MgCu5Sn in #123, using the MgPt5Sn cell parameters
functional: rVV10
D(E) averaged from about 0.2 eV below to about 0.2 eV above E_F: 0.384 states/eV per atom

Bi2RuTiO6 in #12
functional: MACE-MPA-0 (machine-learned potential)
remark: without LO-TO splitting
highest Γ-point phonon frequency: 558 1/cm

CsSnH in #11
functional: HSE06
theoretical E_g (direct): 1.300 eV

Hf2WS2Se4 in #156, -1.2% axial strain in the [1-100] direction
functional: rev-vdW-DF2
lattice parameter a: 3.449 angstrom
lattice constant c: 19.79 angstrom
theoretical density: 7.437 g/cm^3
mean NN distance: 2.590 angstrom
minimum first-shell distance around W: 2.481 angstrom
longest W–neighbour distance in the first coordination sphere: 2.497 angstrom

Cu2In2Se2TeS in #1
functional: r2SCAN0
theoretical bandgap: 1.70 eV

hexagonal LiO in P63/mmc
functional: PBEsol
VRH shear modulus G: 53.01 GPa
modulus of elasticity (Hill average): 129.4 GPa
elastic stiffness constant C11: 171.6 GPa
elastic stiffness constant C12: 58.50 GPa
elastic stiffness constant C13: 13.81 GPa

Ru7Si2O12 in #15
functional: r2SCAN
theoretical bandgap: 0.00 eV

Ruddlesden-Popper Ba2SnO4 in I4/mmm
functional: DD-RSH-CAM
theoretical bandgap: 5.63 eV

NbS (niobium monosulfide) in #194, initialized in the wurtzite phase
functional: r2SCAN
enthalpy of formation: -0.61 eV per atom

Ca2NbIrO6 in #225
functional: SevenNet-l3i5 (machine-learned potential)
volume per atom: 12.7 Å³/atom

Co2PtSiGe in #38, at p = 6 GPa
functional: PBEsol
lattice parameter a: 5.069 angstrom
b-axis lattice constant: 3.403 angstrom
lattice constant c: 7.767 angstrom
theoretical density: 10.26 g/cm^3
mean NN distance: 2.344 angstrom
minimum first-shell distance around Co: 2.286 angstrom

Fe7Ni in #225
functional: SevenNet-l3i5 (machine-learned potential)
remark: not the ground state; without LO-TO splitting
highest Γ-point phonon frequency: 276 1/cm

Ga3Al2N4Sb in Cm
functional: PBEsol
mean Sb-site bond distance (CN = 4): 2.583 angstrom

Si3As4 in #215, -4.5% axial strain in the [111] direction
functional: r2SCAN
strain energy per atom: 19.53 meV per atom
σ (uniaxial, tension positive): -6.437 GPa

LaInOSe2 in #39
functional: PBEsol+D3(BJ)
volume per atom: 21.9 Å³/atom

NiAuPd3Ag in #187
functional: AM05
D(E) averaged from about 0.2 eV below to about 0.2 eV above E_F: 1.528 states/eV per atom
spin polarization P close to the Fermi level: -65.04 %
highest spin magnetic moment among all atomic sites: 0.732 Bohr magnetons

Cu2MnSiS3Se in Cm, at 2.5 GPa
functional: HSE06
highest spin magnetic moment among all atomic sites: 4.460 Bohr magnetons

In4PAsSb2 in Amm2, at 1 GPa
functional: HSE06
theoretical bandgap: 0.34 eV

Ag2MgSiO4 in #82, at p = 6 GPa
functional: HSE06
lattice parameter a: 4.909 angstrom
lattice constant c: 8.252 angstrom
theoretical density: 5.546 g/cm^3
mean NN distance: 1.842 angstrom
minimum first-shell distance around Mg: 1.915 angstrom
longest Mg–neighbour distance in the first coordination sphere: 1.915 angstrom

NbFeIrNi in Pmmm, -4.5% biaxial strain in the (001) plane, other dimensions held
functional: SCAN+rVV10
net magnetic moment μ: 0.38 μB/atom

FeCoPCl in #25, using the FeCoPBr cell parameters
functional: LDA
D(E) averaged from about 0.2 eV below to about 0.2 eV above E_F: 0.691 states/eV per atom
Fermi-surface average of v_F: 2.134 10⁵ m/s

Cu8Ga in #139, uniaxially strained by +2% along [001], zero transverse strain
functional: PET-OMat-S (machine-learned potential)
strain energy per atom: 2.410 meV per atom
σ (uniaxial, tension positive): 3.128 GPa

Bi2Se2Te in #160, under biaxial strain of +3% in the (0001) plane, other dimensions fixed
functional: evGW0@r2SCAN
theoretical E_g (direct): 0.782 eV
measured: unstrained Bi2Se2Te (alloy, R-3m): band gap 0.25 eV (ARPES at 10-80 K)

Mg4Zn2S3Te3 in P3m1
functional: PBEsol
theoretical E_g (direct): 1.349 eV